## chalcopyrite AlAgTe₂
DD-RSH-CAM with spin-orbit coupling results
calculated band gap: 2.28 eV
measured: band gap 2.35 eV

## Ta₄CN₃ (#221)
DFT (r2SCAN) results
bulk modulus: 351 GPa

## Zr6C2N (P42/mnm)
isotropic Eliashberg theory in r2SCAN results
superconducting T_c within the isotropic approximation to Eliashberg theory: 0.9 K

## Ni₃TlO₆ (#12)
Meep, on r2SCAN with the gap of HSE06 results
extinction ratio of the wire-grid polariser at a wavelength of 365 nm: 17.8 dB
TM transmittance of the wire-grid polarizer at 365 nm: 72 %